## RbBiS2 (space group R-3m, No. 166)
r2SCAN+rVV10 results
dn_avg/dP: 6.72 10⁻³ per GPa
stress-optical constant C_max: 46.3 per TPa
maximum acousto-optic figure of merit M2 for longitudinal waves: 14.63 10⁻¹⁵ s³/kg
maximum n⁷p²/(ρv) for Brillouin scattering: 468.9 10⁻⁹ m² s/kg

## TiGeTe4 (space group Cmc21, No. 36)
r2SCAN+D4 results
theoretical density: 6.10 g/cm³
energy relative to competing phases: 8 meV atom⁻¹

## ordered In0.5Ga0.5S (space group Cm, No. 8)
r2SCAN+rVV10 results
magnetic moment: 0.00 μB per atom

## Cs3NbF8 (space group I-42m, No. 121)
r2SCAN results
atomic volume: 19.3 Å³/atom

## Li3TlCl6 (space group R3, No. 146)
r2SCAN results
ε∞: 3.47

## ScO(OH) (space group Pmn21)
r2SCAN, static, by perturbation theory results
static Kurtz–Perry effective NLO coefficient dKP: 3.25 pm/V
maximum static SHG coefficient for parallel polarizations: 5.14 pm/V

## Ac2ThO4Te (space group P4/mmm, No. 123)
r2SCAN results
formation enthalpy: -3.59 eV atom⁻¹

## ZrGa (space group I41/amd, No. 141)
PBEsol results
logarithmically averaged phonon energy ħω_log: 17.1 meV
product λ⟨ω²⟩ of EPC constant and mean square phonon frequency: 94 meV²

## SmSI (space group Pmmn, No. 59)
r2SCAN+rVV10 results
atomic volume: 35.8 Å³/atom
measured: SmSI (R-3m): volume 32.46 Å³/atom (diffraction)

## ZrNBr (space group R-3m, No. 166)
the Bethe-Salpeter equation (on r2SCAN's bands) results
S1 exciton binding energy (BSE): 0.373 eV
exciton singlet–triplet splitting: 38.3 meV

## Zr5TiTe2 (space group C2)
r2SCAN results
formation enthalpy: -0.52 eV atom⁻¹

## SrAuBi (space group P63mc, No. 186)
anisotropic Eliashberg theory in PBEsol results
anisotropic Eliashberg Tc: 0.0 K